Relaxed structures from a DFT study of Ce on C's site in Si2CN4 (Aea2)

They can include metastable forms and reference structures, such as a clean host or a free molecule. Learned potentials proposed many of the starting structures, and made any amorphous part.

A periodic cell (11 C, 1 Ce, 48 N and 24 Si atoms, charge -4), relaxed in DD-RSH-CAM:
84
Lattice="10.9346 0 0 5.4673 -6.963 -7.2743 5.4673 6.963 -7.2743" pbc="T T T"
C 16.361 0.05 -14.322
N 19.44 -1.183 -12.048
C 19.217 -0.019 -12
N 13.864 -1.124 -11.86
C 13.689 0.061 -11.882
N 18.972 1.143 -11.9
N 13.542 1.247 -11.843
Si 7.627 -4.218 -9.726
Si 13.142 -4.22 -9.658
Si 10.398 -2.826 -9.684
Si 15.86 -2.837 -9.684
Si 16.957 2.744 -9.685
Si 11.389 2.92 -9.68
Si 8.538 4.3 -9.735
Si 14.244 4.205 -9.636
N 15.975 -1.156 -9.5
N 10.677 -1.129 -9.516
C 16.386 -0.042 -9.488
C 10.862 0.055 -9.523
N 11.043 1.239 -9.495
N 16.791 1.074 -9.434
N 11.659 -3.702 -8.898
N 17.16 -3.576 -8.899
N 8.934 -3.292 -8.907
N 14.384 -3.276 -8.905
N 7.5 3.161 -8.906
N 12.905 3.29 -8.924
N 15.664 3.534 -8.905
N 10.142 3.888 -8.942
Si 8.791 -2.814 -7.252
Si 14.206 -2.832 -7.255
Si 7.7 2.784 -7.254
Si 13.064 2.807 -7.278
Si 10.362 4.182 -7.255
Si 6.015 -4.067 -7.231
Si 11.462 -4.088 -7.23
N 8.436 -1.159 -7.159
C 13.526 -0.039 -7.168
N 13.323 1.131 -7.214
Si 15.917 3.953 -7.222
N 13.721 -1.213 -7.118
C 8.368 0.026 -7.12
N 8.305 1.214 -7.068
N 11.054 -5.732 -7.027
N 5.624 -5.616 -7.029
N 10.73 5.83 -7.004
N 5.478 5.458 -6.938
N 12.993 -3.796 -6.493
N 7.54 -3.64 -6.452
N 15.725 -3.016 -6.496
N 6.168 2.872 -6.49
N 11.577 3.199 -6.497
N 14.366 3.577 -6.489
N 8.854 3.826 -6.486
N 10.294 -3.102 -6.45
Si 14.236 4.111 -4.873
Si 13.14 -4.185 -4.822
Si 7.712 -4.05 -4.806
Si 4.904 -2.796 -4.813
Si 11.483 2.723 -4.786
Si 6.024 2.761 -4.799
Si 8.726 4.173 -4.808
Si 10.531 -2.644 -4.736
N 5.182 -1.166 -4.451
C 5.422 -0.002 -4.453
N 11.261 1.14 -4.475
N 11.098 -1.177 -4.367
N 5.654 1.161 -4.412
N 11.622 -3.886 -4.083
N 6.175 -3.698 -4.066
N 3.426 -3.246 -4.079
N 7.508 3.212 -4.051
N 12.967 3.324 -4.081
N 4.794 3.739 -4.075
N 10.227 3.752 -4.077
N 8.936 -3.088 -4.049
C 11.699 -0.034 -4.034
C 12.84 -0.045 -3.027
N 2.289 -1.224 -2.451
N 2.23 1.095 -2.358
N 7.793 1.081 -2.231
N 8.706 -1.117 -2.021
C 8.617 0.146 -2.05
Ce 11.136 -0.139 -1.107

A periodic cell (11 C, 1 Ce, 48 N and 24 Si atoms, charge -4), relaxed in DD-RSH-CAM with forces of up to 0.12 eV/Å left:
84
Lattice="10.9346 0 0 5.4673 -6.963 -7.2743 5.4673 6.963 -7.2743" pbc="T T T"
C 16.388 0.016 -14.351
Ce 20.272 0.068 -14.281
N 19.153 -1.152 -11.954
N 18.859 1.077 -11.995
N 13.886 -1.164 -11.863
C 13.673 0.012 -11.89
N 13.478 1.191 -11.869
C 18.538 -0.081 -11.481
C 17.344 -0.121 -10.327
N 16.861 -1.281 -10.036
Si 16.049 -2.68 -9.758
N 16.97 1.007 -9.808
Si 10.455 -2.822 -9.673
Si 16.965 2.648 -9.739
Si 11.479 2.868 -9.68
Si 8.693 4.11 -9.674
Si 13.301 -4.222 -9.627
Si 7.671 -4.147 -9.649
Si 14.263 4.247 -9.625
C 10.94 0.026 -9.495
N 11.14 1.203 -9.497
N 10.742 -1.15 -9.443
N 14.471 -3.048 -8.954
N 11.723 -3.729 -8.92
N 17.148 -3.707 -8.888
N 8.958 -3.243 -8.911
N 7.494 3.182 -8.895
N 12.954 3.269 -8.919
N 15.689 3.512 -8.911
N 10.213 3.764 -8.911
Si 11.539 -4.128 -7.269
Si 14.243 -2.746 -7.275
Si 13.11 2.852 -7.265
Si 5.927 -4.067 -7.21
Si 8.765 -2.846 -7.25
Si 7.663 2.785 -7.241
Si 15.888 4.039 -7.243
Si 10.367 4.152 -7.244
N 11.159 -5.781 -7.059
N 8.47 -1.19 -7.072
C 8.301 -0.012 -7.081
C 13.523 0.01 -7.102
N 8.166 1.17 -7.064
N 13.353 1.184 -7.129
N 10.679 5.811 -7.053
N 13.652 -1.171 -7.034
N 5.265 5.602 -6.971
N 5.269 -5.49 -6.847
N 13.051 -3.786 -6.51
N 7.516 -3.722 -6.482
N 10.275 -3.227 -6.494
N 15.764 -2.858 -6.491
N 6.161 3.004 -6.46
N 11.609 3.233 -6.49
N 8.868 3.776 -6.485
N 14.343 3.656 -6.441
Si 13.132 -4.24 -4.822
Si 7.671 -4.109 -4.822
Si 4.916 -2.755 -4.795
Si 10.409 -2.819 -4.819
Si 5.997 2.809 -4.772
Si 11.472 2.813 -4.822
Si 8.722 4.129 -4.801
Si 14.143 4.213 -4.804
N 10.757 -1.176 -4.687
C 10.93 -0.002 -4.682
N 11.157 1.165 -4.681
C 5.413 0.026 -4.41
N 5.59 1.201 -4.423
N 5.172 -1.14 -4.347
N 6.17 -3.705 -4.065
N 11.656 -3.702 -4.089
N 3.436 -3.269 -4.057
N 8.901 -3.162 -4.059
N 12.98 3.13 -4.054
N 10.21 3.692 -4.089
N 4.766 3.803 -4.058
N 7.516 3.18 -4.035
C 8.294 0.017 -2.645
N 2.875 -1.202 -2.218
C 2.698 -0.023 -2.187
N 2.543 1.158 -2.133
N 8.602 -1.092 -1.904
N 8.229 1.164 -1.894

A periodic cell (12 C, 48 N and 24 Si atoms), relaxed in DD-RSH-CAM with forces of up to 0.16 eV/Å left:
84
Lattice="10.9346 0 0 5.4673 -6.963 -7.2743 5.4673 6.963 -7.2743" pbc="T T T"
C 10.934 -0.001 -14.328
C 16.394 0.01 -14.334
N 13.863 -1.175 -11.878
N 19.317 -1.18 -11.886
C 13.669 0.002 -11.904
C 19.133 -0.003 -11.91
N 13.475 1.177 -11.888
N 18.949 1.175 -11.894
Si 7.668 -4.147 -9.676
Si 13.134 -4.141 -9.676
Si 10.398 -2.813 -9.677
Si 15.871 -2.82 -9.677
Si 11.465 2.822 -9.676
Si 16.932 2.816 -9.674
Si 8.73 4.147 -9.678
Si 14.201 4.151 -9.676
N 10.723 -1.168 -9.468
N 16.217 -1.179 -9.471
C 10.93 0.006 -9.481
C 16.404 -0.002 -9.48
N 11.135 1.179 -9.454
N 16.592 1.175 -9.448
N 17.1 -3.762 -8.918
N 11.631 -3.749 -8.918
N 8.898 -3.203 -8.916
N 14.366 -3.201 -8.918
N 7.501 3.205 -8.918
N 12.966 3.213 -8.919
N 10.233 3.762 -8.919
N 15.703 3.76 -8.919
Si 5.996 -4.146 -7.251
Si 11.462 -4.136 -7.252
Si 14.199 -2.814 -7.252
Si 7.67 2.822 -7.251
Si 13.137 2.823 -7.255
Si 15.871 4.145 -7.253
Si 10.403 4.154 -7.254
Si 8.728 -2.814 -7.249
C 8.199 0.003 -7.054
C 13.665 0.004 -7.059
N 5.658 -5.787 -7.032
N 11.121 -5.777 -7.033
N 8.386 -1.174 -7.023
N 13.867 -1.171 -7.036
N 8.012 1.18 -7.044
N 13.463 1.179 -7.041
N 10.731 5.798 -7.045
N 16.209 5.786 -7.034
N 7.501 -3.76 -6.494
N 12.965 -3.754 -6.494
N 10.234 -3.193 -6.491
N 15.7 -3.204 -6.494
N 6.167 3.205 -6.493
N 11.637 3.218 -6.496
N 8.901 3.765 -6.494
N 14.369 3.759 -6.494
Si 7.669 -4.144 -4.827
Si 13.138 -4.147 -4.829
Si 4.935 -2.816 -4.828
Si 10.406 -2.817 -4.82
Si 5.996 2.818 -4.827
Si 11.462 2.819 -4.833
Si 8.729 4.146 -4.826
Si 14.194 4.143 -4.828
N 11.113 1.175 -4.657
N 5.272 -1.175 -4.612
N 10.753 -1.181 -4.575
C 5.465 0.001 -4.631
C 10.933 -0.002 -4.635
N 5.658 1.177 -4.609
N 6.165 -3.757 -4.068
N 11.635 -3.767 -4.068
N 3.432 -3.205 -4.07
N 8.9 -3.202 -4.068
N 7.497 3.208 -4.068
N 12.964 3.199 -4.07
N 4.763 3.759 -4.068
N 10.231 3.754 -4.068
N 2.923 -1.176 -2.185
N 8.4 -1.17 -2.182
C 2.731 -0.001 -2.207
C 8.199 0.005 -2.204
N 2.537 1.175 -2.189
N 7.997 1.179 -2.185

A periodic cell (11 C, 1 Ce, 48 N and 24 Si atoms, charge +3, net moment 1 μB), relaxed in HSE06:
84
Lattice="10.9346 0 0 5.4673 -6.963 -7.2743 5.4673 6.963 -7.2743" pbc="T T T"
C 16.374 0.025 -14.307
N 10.862 0.095 -13.77
N 19.25 -1.207 -11.864
C 13.688 -0.008 -11.852
C 19.114 -0.017 -11.876
N 13.842 -1.195 -11.819
N 13.531 1.182 -11.846
N 18.974 1.173 -11.845
Si 7.679 -4.108 -9.696
Si 13.094 -4.098 -9.687
Si 10.392 -2.781 -9.685
Si 15.857 -2.836 -9.696
Si 16.951 2.735 -9.704
Si 11.463 2.814 -9.688
Si 8.752 4.085 -9.703
Si 14.186 4.146 -9.697
N 10.723 -1.158 -9.418
N 16.273 -1.228 -9.411
C 10.929 0.021 -9.427
C 16.395 -0.037 -9.415
N 11.134 1.202 -9.376
N 16.513 1.16 -9.358
N 17.067 -3.866 -8.953
N 15.761 3.827 -8.968
N 11.602 -3.756 -8.93
N 8.879 -3.181 -8.925
N 14.361 -3.224 -8.929
N 7.493 3.198 -8.929
N 12.974 3.241 -8.933
N 10.25 3.801 -8.944
Si 6.019 -4.09 -7.264
Si 11.45 -4.132 -7.257
Si 14.182 -2.82 -7.261
Si 7.689 2.803 -7.254
Si 13.121 2.811 -7.27
Si 10.396 4.171 -7.265
N 5.676 -6.019 -7.247
Si 8.726 -2.806 -7.248
Si 15.853 4.041 -7.243
C 13.697 0.005 -7.055
N 11.056 -5.749 -7.004
N 13.886 -1.18 -7.017
C 8.162 -0.015 -7.017
N 8.021 1.175 -7.025
N 13.507 1.191 -7.039
N 10.747 5.799 -7.031
N 8.304 -1.206 -6.949
N 7.519 -3.839 -6.518
N 12.968 -3.782 -6.513
N 15.693 -3.261 -6.504
N 10.246 -3.14 -6.503
N 6.171 3.191 -6.491
N 11.619 3.197 -6.523
N 8.884 3.792 -6.514
N 14.35 3.784 -6.511
Si 11.462 2.848 -4.864
Si 7.671 -4.17 -4.821
Si 13.138 -4.175 -4.85
Si 4.937 -2.833 -4.831
Si 10.403 -2.849 -4.832
Si 5.983 2.804 -4.809
Si 8.72 4.146 -4.836
Si 14.192 4.149 -4.827
C 10.944 -0.02 -4.66
N 11.089 1.159 -4.671
N 5.289 -1.201 -4.611
C 5.452 -0.012 -4.632
N 5.609 1.177 -4.59
N 10.831 -1.211 -4.386
N 6.157 -3.796 -4.089
N 11.62 -3.813 -4.086
N 3.417 -3.197 -4.095
N 8.875 -3.154 -4.089
N 7.503 3.172 -4.085
N 12.974 3.15 -4.094
N 10.232 3.744 -4.085
N 4.766 3.787 -4.081
N 2.797 -1.211 -2.181
C 2.845 0.004 -2.224
C 8.221 0.022 -2.168
N 2.534 1.159 -2.164
N 7.929 1.166 -2.176
N 8.706 -1.109 -2.092
Ce 11.185 -0.648 -1.872

A periodic cell (11 C, 1 Ce, 48 N and 24 Si atoms), relaxed in HSE06:
84
Lattice="10.9346 0 0 5.4673 -6.963 -7.2743 5.4673 6.963 -7.2743" pbc="T T T"
C 16.363 0.033 -14.353
C 10.99 -0.04 -14.334
N 19.247 -1.2 -11.988
C 19.134 -0.005 -11.955
N 19.021 1.19 -11.981
N 13.908 -1.166 -11.917
C 13.678 0.007 -11.914
N 13.449 1.181 -11.878
Si 7.659 -4.162 -9.705
Si 13.184 -4.018 -9.677
Si 10.364 -2.779 -9.725
Si 15.905 -2.799 -9.713
Si 11.447 2.809 -9.713
Si 16.976 2.778 -9.725
Si 8.745 4.148 -9.706
Si 14.171 4.054 -9.671
N 16.547 -1.249 -9.521
N 10.643 -1.135 -9.514
C 16.585 -0.052 -9.535
C 10.759 0.055 -9.533
N 16.658 1.141 -9.508
N 10.837 1.249 -9.511
N 17.063 -3.854 -8.959
N 11.627 -3.642 -8.967
N 8.866 -3.181 -8.957
N 14.358 -2.9 -8.98
N 12.991 2.936 -8.982
N 7.545 3.158 -8.958
N 15.727 3.659 -8.966
N 10.278 3.853 -8.961
Si 6.013 -4.157 -7.279
Si 11.495 -4.076 -7.327
Si 8.735 -2.828 -7.277
Si 14.238 -2.75 -7.282
Si 7.677 2.801 -7.278
Si 13.109 2.768 -7.287
Si 15.863 4.066 -7.32
Si 10.388 4.157 -7.281
N 11.257 -5.781 -7.176
N 16.155 5.759 -7.135
N 5.659 -5.814 -6.975
N 8.387 -1.199 -6.999
C 8.209 -0.014 -7.027
N 8.031 1.172 -7.01
N 10.687 5.823 -6.969
C 13.666 0.004 -6.871
N 13.906 -1.167 -6.818
N 13.425 1.175 -6.841
N 13.011 -3.758 -6.559
N 14.345 3.753 -6.556
N 7.52 -3.799 -6.532
N 10.246 -3.216 -6.523
N 15.729 -3.205 -6.532
N 6.165 3.182 -6.524
N 11.621 3.226 -6.532
N 8.888 3.777 -6.535
Si 13.166 -4.116 -4.879
Si 4.961 -2.797 -4.86
Si 11.445 2.804 -4.864
Si 14.178 4.108 -4.879
Si 8.738 4.152 -4.858
Si 7.675 -4.142 -4.847
Si 10.406 -2.837 -4.842
Si 6.009 2.837 -4.837
N 11.066 1.174 -4.656
N 5.319 -1.167 -4.636
N 10.793 -1.208 -4.609
C 5.493 0.02 -4.621
C 10.92 -0.016 -4.648
N 5.647 1.208 -4.571
N 6.168 -3.76 -4.105
N 11.656 -3.798 -4.123
N 3.449 -3.18 -4.106
N 8.912 -3.227 -4.098
N 12.961 3.167 -4.106
N 7.495 3.26 -4.099
N 4.753 3.795 -4.122
N 10.242 3.77 -4.105
N 2.842 -1.201 -2.185
C 2.726 -0.008 -2.21
N 2.609 1.184 -2.172
N 8.224 1.452 -1.953
N 8.225 -1.415 -1.917
Ce 8.236 0.037 -0.654

A periodic cell (11 C, 1 Ce, 48 N and 24 Si atoms, charge +3, net moment 1 μB), relaxed in DD-RSH-CAM:
84
Lattice="10.9346 0 0 5.4673 -6.963 -7.2743 5.4673 6.963 -7.2743" pbc="T T T"
C 16.38 0.014 -14.337
N 10.822 0.309 -13.728
N 13.853 -1.181 -11.872
N 19.294 -1.209 -11.912
C 13.674 -0.004 -11.899
C 19.129 -0.028 -11.918
N 13.489 1.175 -11.901
N 18.964 1.152 -11.892
Si 7.68 -4.099 -9.685
Si 13.112 -4.106 -9.678
Si 10.404 -2.794 -9.683
Si 15.852 -2.821 -9.694
Si 16.952 2.738 -9.703
Si 11.456 2.806 -9.685
Si 8.741 4.085 -9.691
Si 14.178 4.13 -9.684
N 10.7 -1.159 -9.458
C 10.931 0.009 -9.467
C 16.381 -0.026 -9.45
N 16.22 -1.202 -9.447
N 11.161 1.179 -9.427
N 16.537 1.159 -9.4
N 15.741 3.786 -8.954
N 17.095 -3.78 -8.937
N 11.627 -3.745 -8.919
N 8.91 -3.221 -8.909
N 14.375 -3.241 -8.912
N 7.474 3.221 -8.909
N 12.951 3.249 -8.915
N 10.229 3.769 -8.927
Si 11.469 -4.143 -7.251
Si 6.03 -4.002 -7.256
Si 14.18 -2.815 -7.254
Si 13.091 2.791 -7.261
Si 10.385 4.164 -7.256
N 5.686 -5.878 -7.241
Si 8.762 -2.806 -7.244
Si 7.694 2.786 -7.247
Si 15.84 3.945 -7.23
N 13.855 -1.181 -7.054
C 8.221 -0.014 -7.058
C 13.645 -0.009 -7.083
N 8.045 1.163 -7.069
N 13.431 1.163 -7.064
N 10.708 5.802 -7.064
N 11.109 -5.774 -7.041
N 8.403 -1.189 -6.996
N 7.523 -3.773 -6.497
N 12.975 -3.775 -6.499
N 10.261 -3.17 -6.481
N 15.691 -3.208 -6.487
N 6.174 3.131 -6.476
N 11.607 3.202 -6.5
N 14.345 3.71 -6.49
N 8.882 3.772 -6.503
Si 7.67 -4.16 -4.817
Si 13.146 -4.185 -4.845
Si 10.411 -2.851 -4.815
Si 4.935 -2.823 -4.811
Si 5.991 2.784 -4.789
Si 11.456 2.844 -4.845
Si 8.716 4.149 -4.835
Si 14.196 4.133 -4.822
N 5.268 -1.194 -4.564
C 5.455 -0.017 -4.589
C 10.95 -0.022 -4.623
N 11.114 1.147 -4.641
N 5.635 1.16 -4.547
N 10.814 -1.207 -4.36
N 6.165 -3.776 -4.076
N 11.639 -3.797 -4.074
N 3.424 -3.22 -4.075
N 8.89 -3.183 -4.068
N 7.501 3.188 -4.068
N 12.962 3.173 -4.075
N 10.218 3.735 -4.073
N 4.764 3.756 -4.071
N 2.798 -1.202 -2.191
C 2.808 0.005 -2.242
C 8.236 0.014 -2.182
N 2.468 1.146 -2.187
N 7.953 1.151 -2.191
N 8.712 -1.118 -2.103
Ce 11.172 -0.668 -1.802

A periodic cell (11 C, 1 Ce, 48 N and 24 Si atoms, charge +2), relaxed in DD-RSH-CAM:
84
Lattice="10.9346 0 0 5.4673 -6.963 -7.2743 5.4673 6.963 -7.2743" pbc="T T T"
C 16.401 0.011 -14.323
N 13.897 -1.205 -11.874
N 18.922 1.218 -11.895
C 13.682 -0.037 -11.84
C 19.101 0.043 -11.846
N 13.474 1.136 -11.76
N 19.269 -1.134 -11.749
Si 7.667 -4.144 -9.672
Si 13.075 -4.067 -9.661
Si 8.776 4.069 -9.663
Si 14.219 4.187 -9.675
Si 15.882 -2.862 -9.634
Si 10.351 -2.763 -9.637
Si 11.515 2.82 -9.635
Si 16.927 2.804 -9.635
N 16.309 -1.219 -9.405
N 10.637 -1.123 -9.389
C 10.938 0.031 -9.397
C 16.4 -0.023 -9.424
N 11.237 1.185 -9.353
N 16.489 1.178 -9.407
N 17.039 -4 -8.908
N 11.591 -3.703 -8.895
N 8.841 -3.202 -8.887
N 14.354 -3.203 -8.899
N 7.514 3.179 -8.897
N 13.022 3.278 -8.883
N 10.268 3.759 -8.896
N 15.797 3.985 -8.911
N 5.592 -6.379 -7.413
Si 5.929 -4.464 -7.212
Si 11.432 -4.126 -7.241
Si 8.619 -2.87 -7.213
Si 14.207 -2.81 -7.225
Si 7.653 2.816 -7.212
Si 13.236 2.889 -7.216
Si 10.426 4.149 -7.228
Si 15.934 4.475 -7.177
N 11.15 -5.78 -7.046
N 14.005 -1.126 -7.015
C 8.047 -0.046 -6.991
C 13.814 0.059 -7.026
N 7.858 1.137 -6.986
N 13.627 1.244 -6.994
N 10.713 5.801 -7.032
N 5.366 6.271 -7.013
N 8.231 -1.231 -6.946
N 7.447 -3.96 -6.489
N 12.918 -3.681 -6.47
N 15.679 -3.403 -6.477
N 10.157 -3.236 -6.488
N 11.695 3.234 -6.485
N 6.182 3.409 -6.468
N 8.937 3.703 -6.469
N 14.412 3.964 -6.486
Si 7.658 -4.215 -4.789
Si 13.128 -4.111 -4.818
Si 10.37 -2.869 -4.847
Si 4.964 -2.848 -4.841
C 10.924 0.001 -4.817
Si 5.958 2.868 -4.829
Si 11.487 2.86 -4.837
Si 8.737 4.119 -4.81
Si 14.195 4.229 -4.787
N 5.3 -1.178 -4.726
N 10.728 -1.178 -4.674
C 5.453 0.012 -4.746
N 5.601 1.201 -4.727
N 11.154 1.16 -4.657
N 3.448 -3.191 -4.061
N 8.886 -3.207 -4.055
N 7.477 3.203 -4.058
N 12.976 3.208 -4.057
N 6.178 -3.768 -4.031
N 11.626 -3.72 -4.027
N 10.237 3.717 -4.033
N 4.746 3.8 -4.028
N 2.607 1.135 -2.26
N 2.863 -1.22 -2.156
N 8.638 -1.06 -2.245
C 2.897 -0.019 -2.231
C 8.175 0.066 -2.221
N 7.879 1.201 -2.162
Ce 11.174 -0.453 -2.108

A periodic cell (11 C, 1 Ce, 48 N and 24 Si atoms), relaxed in DD-RSH-CAM with forces of up to 0.18 eV/Å left:
84
Lattice="10.9346 0 0 5.4673 -6.963 -7.2743 5.4673 6.963 -7.2743" pbc="T T T"
C 10.978 -0.035 -14.356
C 16.374 0.029 -14.37
N 19.283 -1.187 -12.013
C 19.137 -0.002 -11.977
N 18.991 1.182 -12.009
N 13.939 -1.154 -11.939
C 13.677 0.006 -11.938
N 13.415 1.165 -11.913
Si 7.653 -4.159 -9.693
Si 13.169 -4.001 -9.66
Si 10.354 -2.784 -9.71
Si 15.899 -2.795 -9.701
Si 11.451 2.801 -9.701
Si 16.988 2.783 -9.711
Si 14.183 4.027 -9.655
Si 8.753 4.151 -9.694
C 10.763 0.043 -9.558
C 16.583 -0.042 -9.559
N 16.489 -1.227 -9.546
N 10.602 -1.134 -9.546
N 16.713 1.138 -9.542
N 10.887 1.224 -9.539
N 14.367 -2.926 -8.955
N 12.98 2.951 -8.956
N 17.074 -3.818 -8.937
N 11.623 -3.614 -8.938
N 8.87 -3.205 -8.935
N 7.541 3.191 -8.936
N 15.727 3.623 -8.938
N 10.268 3.816 -8.939
Si 6.012 -4.148 -7.267
Si 11.492 -4.077 -7.31
Si 8.735 -2.824 -7.264
Si 14.238 -2.751 -7.266
Si 7.676 2.808 -7.265
Si 13.108 2.765 -7.269
Si 10.392 4.148 -7.269
Si 15.861 4.069 -7.305
N 11.277 -5.792 -7.172
C 8.208 -0.008 -7.054
N 16.119 5.775 -7.146
N 5.677 -5.82 -7.019
N 8.413 -1.183 -7.032
N 8.003 1.166 -7.041
N 10.687 5.826 -7.016
C 13.668 0.004 -6.892
N 13.406 1.162 -6.864
N 13.93 -1.155 -6.846
N 7.509 -3.773 -6.513
N 13 -3.736 -6.537
N 10.236 -3.233 -6.503
N 15.72 -3.222 -6.508
N 6.176 3.21 -6.503
N 11.628 3.236 -6.508
N 14.353 3.732 -6.534
N 8.901 3.76 -6.515
Si 13.166 -4.112 -4.867
Si 14.179 4.108 -4.866
Si 7.675 -4.146 -4.838
Si 4.967 -2.797 -4.845
Si 10.403 -2.838 -4.83
Si 6.01 2.837 -4.826
Si 11.441 2.802 -4.847
Si 8.737 4.154 -4.845
C 10.914 -0.015 -4.658
N 11.097 1.163 -4.659
N 5.299 -1.158 -4.647
N 10.749 -1.196 -4.631
C 5.499 0.018 -4.641
N 5.681 1.195 -4.607
N 11.671 -3.766 -4.1
N 6.179 -3.746 -4.084
N 8.927 -3.269 -4.075
N 3.461 -3.198 -4.087
N 12.948 3.192 -4.087
N 7.48 3.294 -4.077
N 4.739 3.764 -4.099
N 10.23 3.752 -4.084
N 2.897 -1.184 -2.207
C 2.731 -0.005 -2.231
N 2.563 1.174 -2.2
N 8.159 1.458 -1.962
N 8.28 -1.434 -1.929
Ce 8.23 0.029 -0.702
